Calculated properties

formula & space group & system & method & remark & result & experimental value \\
\hline
K$_6$CdTe$_4$ & P6$_3$mc & - & r²SCAN & - & magnetic moment 0.0 μB per atom & - \\
Bi2Mg4O9 & P-3c1 & interstitial Ag & r²SCAN & may include the filling of a band & single-atom silver binding energy in the host -2.89 eV & - \\
orthorhombic MgSiN$_2$ & - & - & HSE06 & - & mean atomic volume 11 Å3/atom & - \\
Eu$_3$HgO(110) surface & Pm$\bar{3}$m & - & r2SCAN+rVV10 & - & surface formation energy 0.9 J m-2 & - \\
MgZn4O5 & P3m1 & - & HSE06+D3 & - & formation enthalpy -1.8 eV per atom & - \\
Bi$_{16}$Mg$_7$InO$_{48}$ & Fmmm & - & r²SCAN & - & rigidity modulus 69 GPa; E 179 GPa & - \\
Sr$_{14}$Sn$_3$As$_{12}$(11$\bar{2}$3) surface & R3 & - & r²SCAN & - & surface formation energy 0.7 J m-2 & - \\
W$_2$Si & I4/mcm & slab: large & RPBE & - & RPBE-calculated hydrogen adsorption energy ΔE_H* -0.75 eV; E$_{ads}$ of OH (RPBE) -1.117 eV; difference in adsorption energy (H minus OH) calculated with the RPBE functional 0.36 eV & - \\
chalcopyrite CuBSe2 & I-42d & - & r²SCAN & - & rigidity modulus 54 GPa; E 137 GPa & - \\
ZrBr & R$\bar{3}$m & - & r2SCAN+rVV10 & - & mean atomic volume 25 Å3/atom & volume 24.86 Å³/atom (diffraction) \\
Hf$_4$N$_5$ & I4/m & single copper impurity atom & r²SCAN & - & copper heat of solution 1.92 eV; E$_{sol}$(Cu) at the solubility limit 1.92 eV; misfit volume of Cu 3.3 Å3; ΔH$_{sol}$(saturation) − ΔH$_{sol}$(elemental reference) 0.00 eV & - \\
ScRhSi$_2$(101) surface & Pnma & - & r²SCAN & - & surface formation energy 1.7 J m-2 & - \\
Fe$_6$Ga$_2$B & Fm$\bar{3}$m & - & r²SCAN & - & mean atomic volume 12 Å3/atom & - \\
8H-SiC & P6$_3$mc & substitutional Mg impurity at the Si site & the study of a defect (r2SCAN, against HSE06's band edges) & - & defect formation energy at mid-gap under the most favorable growth conditions 3.57 eV & - \\
Ag16Mg7CdO32 & I-4 & no spin & r²SCAN & - & mean atomic volume 12 Å3/atom & - \\
lautite (CuAsS) & - & (100) facet & the study of adsorption in BEEF-vdW (on RPBE's structures) & - & BEEF-vdW ensemble standard deviation of the OH adsorption energy 0.24 eV; BEEF-vdW ensemble standard deviation of the OOH adsorption energy 0.37 eV; Bayesian error estimate σ for the difference in OH and OOH adsorption energies (BEEF-vdW) 0.18 eV & - \\